Computed values

Within r2SCAN+rVV10, stillwellite-type lanthanum borogermanate (space group P31, trigonal) is found to have a shear modulus of 65 GPa and a Young's modulus of 170 GPa.
Within a fit to the RPA's screening (on r2SCAN's bands), tetragonal AgGa5Se8 (silver gallium selenide) (space group P-42m, tetragonal) is found to have an inverse range of the screening of 1.21 Å⁻¹.
hexagonal BaNi2In9 intermetallic (space group P6/mmm, hexagonal) was studied in r2SCAN+rVV10, where its density equals 7.55 g/cm³, its energy above competing phases equals 47 meV/atom, its cohesive energy equals 3.26 eV/atom and its states at Fermi level equals 0.41 per eV per atom.
monoclinic Nb2VC2 (niobium vanadium carbide) (space group C2/m, monoclinic) was studied in DFT-r2SCAN, where its shear modulus equals 139 GPa and its Young's modulus equals 347 GPa.
Within DFT-r2SCAN, bilayer manganite Mn2NdSr2O7 is found to have an elongation of the equilibrium shape of 1, a flatness of the equilibrium shape of 1.45, a share of the equilibrium shape on its main form of face of 43 %, a mean surface energy of the equilibrium shape of 0.97 J/m², a formation energy of a 5 nm particle of -2.764 eV per atom and a sphericity of the equilibrium shape of 0.85.
La3LuCu28O48 (space group Fm-3) was studied in r2SCAN+U, where its density equals 6.75 g/cm³ and its energy above competing phases equals 92 meV/atom.
tetragonal BaCu2O2 (barium copper oxide) (space group I41/amd, tetragonal) was studied in DFT-PBEsol, where its net moment equals 0.00 μB per atom.
Within DFT-PBEsol, Sc11Ge10 (space group I4/mmm) is found to have a volume of 18.7 Å³ per atom.
Within DFT-r2SCAN, tetragonal Ca2MgIn8 intermetallic (space group P4/mmm, tetragonal) is found to have a shear modulus of 16 GPa and a Young's modulus of 43 GPa.
orthorhombic InMg2AsN4 (space group Pmn21, orthorhombic) was studied in DFT-HSE06, where its computed band gap equals 3.03 eV.
orthorhombic La3AgN (lanthanum silver nitride) (space group Pnma, orthorhombic) was studied in DFT-r2SCAN, where its volume equals 26.1 Å³ per atom.
a (130)-oriented orthorhombic calcium tin oxide surface (space group Cmcm, orthorhombic) was studied in band alignment in G0W0 (on r2SCAN's bands), where its ionisation energy by G0W0 equals 6.77 eV and its electron affinity by G0W0 at the most stable face equals 1.78 eV. Experimentally, CaSnO3 (Pnma) has an ionisation energy of 8.305 eV (film, 12 nm, in situ UPS).
Within HSE06+D3, Sn(SCN)F (space group Pnma) is found to have a computed least direct gap of 3.85 eV, a computed band gap with spin-orbit coupling of 3.55 eV, a density of 3.37 g/cm³ and an energy above competing phases of 289 meV/atom.
β-LiAl (space group Fd-3m) was studied in DFT-r2SCAN, where its energy of formation equals -0.19 eV per atom. In experiments on it, the formation enthalpy is -48.6 kJ/mol (experimental value quoted from Barin's thermochemical tables).
Within r2SCAN+rVV10, thortveitite (scandium disilicate) (space group C2/m, monoclinic) is found to have a shear modulus of 78 GPa and a Young's modulus of 205 GPa. As measured, Sc2Si2O7 (C2/m) has a Young's modulus of 229 GPa (beta (type C), ceramic, 300 K, nanoindentation).
Within DFT-r2SCAN, the (102) surface of TaMnPt2 (space group P4/mmm) is found to have a surface energy of 2.05 J/m².
A (001)-oriented surface of orthorhombic Y2Si (yttrium silicide) (space group Cmcm, orthorhombic) was studied in DFT-r2SCAN, where its work function equals 3.33 eV.
orthorhombic LuFeAl intermetallic (space group Amm2, orthorhombic) was studied in DFT-r2SCAN, where its energy of formation equals -0.32 eV per atom.
Eu4Sb2O (space group I4/mmm) was studied in r2SCAN+rVV10, where its largest atomic moment equals 6.81 μB, its magnetisation equals 1.67 T, its size of the spin polarisation at Fermi level equals 99 % and its lead of parallel spins over the best other order equals 6 meV per magnetic atom.
orthorhombic Ag3PSe4 (space group Pmn21, orthorhombic) was studied in HSE06 with spin-orbit coupling where it matters, at 300 K, where its density-of-states mass of the holes in HSE06 equals 2.53 mₑ.
CaLaCrTiO6 (space group Pc) was studied in DFT-r2SCAN, where its bulk modulus equals 192 GPa.
cubic boron antimonide (space group F-43m, cubic) was studied in DFT-r2SCAN, where its net moment equals 0.00 μB per atom.
Within r2SCAN+rVV10, Pb4Bi2Se7 (space group R-3m) is found to have a net moment of 0.00 μB per atom.
Within a learned potential (on structures that it relaxed and DFT didn't), cubic HfNb3C4 (hafnium niobium carbide) (space group Pm-3m, cubic) (ion: H, by: interstitial, directions: 1) is found to have a migration barrier for interstitial H along the easiest path, by a learned potential of 0.46 eV.